DFT results

MoAl (space group P4/mmm); r²SCAN; density of states within about 0.2 eV of the Fermi energy 0.592 states/eV per atom; avg. Fermi velocity vF 7.409 10⁵ m/s
NbWSiC3 (space group P3m1); r²SCAN-L; density of states within about 0.2 eV of the Fermi energy 0.435 states/eV per atom
Hg3Zn2Te5 (space group I-4m2), -2.4% strain applied along the [001] axis; B3PW91 (remark: doubtful: the k-mesh, or the interpolation on it, may be too coarse); theoretical smallest direct gap 0.857 eV
tungsten phosphide (space group P6_3/mmc), starting from the wurtzite structure; optB88-vdW; formation energy per atom 0.30 eV atom⁻¹
molybdenum triboride (space group C2/m); PBEsol (remark: without LO-TO splitting); top zone-centre optical mode 854 cm^-1
In2GaAsP2 (space group Imm2); PET-MAD-S 1.6 (machine-learned potential); formation energy per atom -0.41 eV atom⁻¹
In2Ga3P3TeSe2 (space group Pmm2); MACE-MPA-0 (machine-learned potential); vt (polycrystal) 2.229 km/s; Debye temperature from elastic wave velocities 250.1 K
α-tin monosulfide (space group Pnma), biaxial ε∥ = +3%, (001) plane; HISS; theoretical Eg 1.79 eV [experiment: unstrained SnS (Pnma): band gap 1.01 eV (powder, diffuse reflectance spectroscopy)]
Mo4SnPN2 (space group P-6m2); HSE06; elastic tensor component C33 327.1 GPa; elastic tensor component C44 72.71 GPa; Poisson's ratio (Voigt–Reuss–Hill average) 0.331; vL (polycrystal) 6.132 km/s; vt (polycrystal) 3.084 km/s; Debye temperature from elastic wave velocities 430.2 K
TiAl3-type VPt3, +0.75% strain applied along the [110] axis; HSE06; theoretical Eg 0.00 eV
Au2In2BiSb (space group P-4m2), biaxial ε∥ = +2%, (001) plane; HSE06; density of states within about 0.2 eV of the Fermi energy 0.313 states/eV per atom; E(ε) − E(0) 6.296 meV atom⁻¹; mean in-plane stress σ∥ (positive = tensile) 1.590 GPa
Ir4P4Te3S (space group R3), biaxial ε∥ = -3%, (0001) plane; HSE06 (remark: without LO-TO splitting); top zone-centre optical mode 439 cm^-1
In5P4As (space group R3m); PBEsol; elastic tensor component C33 120.1 GPa; elastic tensor component C44 27.11 GPa; Poisson's ratio (Voigt–Reuss–Hill average) 0.292; hardness (Vickers, empirical estimate) 4.688 GPa; vL (polycrystal) 4.621 km/s; vt (polycrystal) 2.504 km/s
ZrTiW2Si2 (space group P4mm); r²SCAN; volume per atom 16.4 Å^3/atom
NaIrSe2 (space group R-3m); HSE06; theoretical smallest direct gap 1.928 eV; hole eff. mass (directional harmonic avg.) 1.091 m0
Co3MgC (space group Pm-3m), in the Co3ZnC lattice; r²SCAN+SOC; theoretical Eg 0.00 eV